DFT results

r²SCAN run on KPbBiTeO₆ [R-3] finished: calculated VBM–CBM gap = 3.16 eV
GGA-PBEsol run on Sc₇Hg₂B₁₂ [P-3m1] finished: calculated VBM–CBM gap = 0.00 eV
DD-r2SCANH run on Al₂VO₄(PO₄) [C2] finished: calculated VBM–CBM gap = 8.00 eV
DD-r2SCANH with spin-orbit coupling run on BaTiF6 [R-3m] finished: calculated VBM–CBM gap = 9.61 eV
HSE06 run on Cd2GeTe4 [I-4] finished: calculated VBM–CBM gap = 1.29 eV
HSE06 run on TlIn₄Al₅F₃₀ [P-1] finished: calculated VBM–CBM gap = 6.04 eV
HSE06 run on SnSi₇ [P-43m] finished: calculated VBM–CBM gap = 0.72 eV
HSE06 run on Sr₂VSbO₆ [Pna2₁] finished: calculated VBM–CBM gap = 3.78 eV
HSE06 run on Mn(SCN)₂ [C2/m] finished: calculated VBM–CBM gap = 3.70 eV; vs measured: band gap 4.2 eV (powder, diffuse reflectance)
r²SCAN run on Ta₃WCo₈BeGa₃ [Pm-3m] finished: calculated VBM–CBM gap = 0.00 eV
r²SCAN run on Hf3Ti [P-6m2] finished: calculated VBM–CBM gap = 0.00 eV
HSE06 run on KZnAs [P63/mmc] finished: calculated VBM–CBM gap = 1.16 eV
r2SCAN+rVV10 run on Li3NbSe4 [Pmn21] finished: calculated VBM–CBM gap = 2.28 eV
HSE06 run on AuIn2S3Cl [R-3m] finished: calculated VBM–CBM gap = 1.11 eV
HSE06 run on La₃MgAlS₇ [P6₃] finished: calculated VBM–CBM gap = 3.32 eV
HSE06 run on Cs3AsSe3 [P213] finished: calculated VBM–CBM gap = 2.89 eV